First-principles data

Task: estimate the r2SCAN meta-GGA result for V2FeW (space group P4/mmm).
Answer: volume per atom 13.1 A^3/atom

Task: estimate the DFT (PBEsol) result for NaRa2O6I (space group Fm-3m).
Answer: lowest Γ-point phonon frequency excluding acoustic modes (imaginary reported as negative) 84.26 1/cm, ε_∞ (isotropic average) 3.726, n_∞ (orientational average) 1.930 and birefringence (n_e − n_o) 0.000

Q: What does r2SCAN meta-GGA give for Ag2Cu (space group I4/mmm)?
A: The product of resistivity and electron mean free path in the ab plane is 8.175 10⁻¹⁶ Ω m² and the ρλ figure of merit for c-axis transport is 8.650 10⁻¹⁶ Ω m².

Q: What does PBEsol+D3(BJ) give for MgZnO2 (space group P4/mmm) (-1% uniaxial strain along [110])?
A: The ΔE vs. the undeformed cell is 0.962 meV per atom and the uniaxial tensile stress (negative in compression) is -3.269 GPa.

Q: What does HSE06 hybrid DFT give for Ac4N2Se3 (space group C2/m) (remark: doubtful: it relaxed to a cell whose proportions differ from the given one's by over 8%)?
A: The lowest Γ-point phonon frequency excluding acoustic modes (imaginary reported as negative) is 57.44 1/cm.

Q: What does RPA@r²SCAN give for SrHfF6 (space group Fm-3m) (initially in the Fm-3m phase)?
A: The ΔH_f is -4.03 eV/atom.

Q: What does DFT (PBEsol) give for YLu5Ru4In2 (space group I4/mmm)?
A: The volume per atom is 20.1 A^3/atom.

Q: What does HSE12 give for Sr2AgCuSe4 (space group C2/m)?
A: The computed E_g^dir is 1.254 eV.

Q: What does HSE06 hybrid DFT give for Zn4Cu4As3P (space group I4mm)?
A: The mean density of states in a window of roughly ±0.4 eV centred on E_F is 0.187 states/eV per atom.

Q: What does HSE06 hybrid DFT give for Ge3Pb11 (space group R3m)?
A: The computed electronic band gap is 0.00 eV.

Task: estimate the DFT-LDA result for NaAlO2 (space group I-42d).
Answer: lowest Γ-point phonon frequency excluding acoustic modes (imaginary reported as negative) 156.5 1/cm

Task: estimate the HSE06 hybrid DFT result for YCoSi2 (space group Cmcm) (on the lattice of LaCoSi2).
Answer: net magnetization 0.28 μB/atom

Task: estimate the MACE-MPA-0+D3(BJ) (machine-learned potential) result for In2Al5As6Sb (space group R3m).
Answer: ΔH_f -0.27 eV/atom

Q: What does PET-OMAD-S (machine-learned potential) give for In3Al2N5 (space group I-4m2)?
A: The isotropic shear modulus μ (Hill approximation) is 67.30 GPa, the VRH Young's modulus is 176.5 GPa, the single-crystal elastic constant C11 is 269.1 GPa, the single-crystal elastic constant C12 is 70.66 GPa, the single-crystal elastic constant C13 is 130.4 GPa and the single-crystal elastic constant C33 is 201.5 GPa.

Task: estimate the r2SCAN meta-GGA result for TaIrCoAl (space group R3m) (under biaxial strain of -3% in the (110) plane).
Answer: a-axis length 4.258 Å, cell parameter along the c axis 10.66 Å, volumetric mass density 13.82 g/cm3, nearest-neighbor distance averaged over all atoms 2.562 Å, shortest Ir nearest-neighbour distance 2.570 Å and longest Ir–X distance (X = first-shell neighbor) 2.668 Å

Task: estimate the DFT-LDA result for CuAu-ordered CuAlSe2 (remark: without LO-TO splitting).
Answer: highest Γ-point phonon frequency 380 1/cm

In the lab, PtGe2 (Pnnm) shows a volume of 17.39 Å³/atom (diffraction).
Q: What does rMS-RPBEl give for PtGe2 (space group Fm-3m)?
A: The volume per atom is 18.1 A^3/atom.

Q: What does DFT (PBEsol) give for δ′-NbN (space group P63/mmc) (uniaxial [0001] strain of +0.8%)?
A: The product of resistivity and electron mean free path in the ab plane is 25.11 10⁻¹⁶ Ω m², the ρλ figure of merit for c-axis transport is 17.25 10⁻¹⁶ Ω m², the ΔE vs. the undeformed cell is 1.191 meV per atom and the uniaxial tensile stress (negative in compression) is 4.566 GPa.

Task: estimate the DFT (PBEsol) result for HfTiOS (space group R3m).
Answer: volume per atom 12.9 A^3/atom

Task: estimate the HSE06 hybrid DFT result for B2AsSb (space group R3m).
Answer: computed electronic band gap 1.32 eV

Task: estimate the HSE06 hybrid DFT result for Li2CdSiSe4 (space group I-4) (remark: without LO-TO splitting).
Answer: highest Γ-point phonon frequency 420 1/cm

In experiments on unstrained Au (Fm-3m), the volume is 16.96 Å³/atom (diffraction).
Task: estimate the DFT (PBEsol) result for face-centered cubic Au (under biaxial strain of +3% in the (111) plane).
Answer: volume per atom 17.4 A^3/atom

Q: What does r²SCAN+D3(BJ)-ATM give for Sc6O (space group P-31m) (-4.5% uniaxial strain along [0001])?
A: The volume per atom is 20.2 A^3/atom.

In experiments on unstrained CsF (Fm-3m), the volume is 27.11 Å³/atom (diffraction).
Q: What does vdW-DF2 give for rock-salt CsF (space group Fm-3m) (under biaxial strain of +0.75% in the (001) plane)?
A: The volume per atom is 28.5 A^3/atom.